Computed values

rhombohedral Hg3(BF4)2S2 (space group R-3m) / HSE06+D3 / formation energy from the elements: -2.02 eV/atom
trigonal SrZr2ON2(01-13) surface (space group P-3m1) / r2SCAN meta-GGA / WF: 2.49 eV
h-indium manganite (space group P6_3cm) / r2SCAN meta-GGA / compression modulus: 187 GPa
trigonal lithium scandium zirconium nitride Li4Sc7Zr10N19 (space group P-3m1) / r2SCAN meta-GGA / cell volume per atom: 11.4 Å^3/atom
monoclinic copper gallium oxide CuGa3O5 (space group P2_1/m) / r2SCAN+U+rVV10 / formation energy from the elements: -1.90 eV/atom
monoclinic magnesium zinc oxide Mg5ZnO6 (space group C2/m) / HSE06 hybrid DFT / formation energy from the elements: -2.57 eV/atom
orthorhombic nickel platinum silicide NiPtSi2 (space group Pmn2_1) / r2SCAN meta-GGA / volumetric mass density: 9.45 g/cc / energy relative to competing phases: 21 meV/atom / electronic density of states at the Fermi level N(EF): 0.26 per eV per atom
monoclinic BaSr3Ag4 intermetallic (space group Pm), (201) face / r2SCAN meta-GGA / surface energy: 0.51 J m-2
NaNi2Al2Ge2SbO12 (space group R3) / r2SCAN+U / cell volume per atom: 9.7 Å^3/atom
tetragonal cesium yttrium oxide CsY10O10 (space group I4/mmm) / r2SCAN+rVV10 / cell volume per atom: 23.5 Å^3/atom
RbKAgSeCl (space group Cmc21) / r2SCAN+rVV10 / volumetric mass density: 3.78 g/cc / energy relative to competing phases: 38 meV/atom / cohesive energy (E_coh): 3.13 eV/atom
trigonal zinc tin telluride Zn35SnTe36 (space group P3m1) / r2SCAN+rVV10 / cell volume per atom: 28.5 Å^3/atom
trigonal barium calcium vanadium oxide Ba6Ca4V6O25 (space group P-3) / r2SCAN meta-GGA / volumetric mass density: 4.35 g/cc / energy relative to competing phases: 37 meV/atom / cohesive energy (E_coh): 6.02 eV/atom
trigonal TlGa2(OH)6F3 (space group P-3c1) / HSE06+D3 / formation energy from the elements: -1.52 eV/atom
triclinic La3Y3O8(NO3)2 (space group P-1) / r2SCAN meta-GGA / cell volume per atom: 15.4 Å^3/atom
tetragonal CsGe4BSe10 (space group I-4) / r2SCAN+rVV10 / net magnetization: 0.00 μB per atom
tetragonal Cd2NF (space group I4_1/amd) / HSE06+D3 / calculated VBM–CBM gap: 0.00 eV; vs experiment: Cd2NF (alloy, Fm-3m): optical gap = 2.48 eV (298 K, UV-vis diffuse reflectance)
LuTa3O9 (space group Pmc21) / r2SCAN meta-GGA / compression modulus: 128 GPa
orthorhombic iridium boride Ir2B (space group Pnnm) / r2SCAN meta-GGA / formation energy from the elements: -0.07 eV/atom
triclinic K4(HNO3)3(NO3)4 (space group P1) / HSE06 hybrid DFT / calculated VBM–CBM gap: 4.45 eV
GdSiPN4 (space group I-4) / r2SCAN+U, at the ground state's structure / estimated EC − E_5d(Ce³⁺): 0.71 eV
hexagonal praseodymium samarium germanide Pr3Sm2Ge3(10-11) surface (space group P6_3/mcm) / DFT (PBEsol) / WF: 2.91 eV
hexagonal thorium germanide ThGe(0001) surface (space group P6_3/mmc) / r2SCAN meta-GGA / surface energy: 1.56 J m-2
ReRu2Ir (space group Cmcm), (021) surface / r2SCAN meta-GGA / surface energy: 3.42 J m-2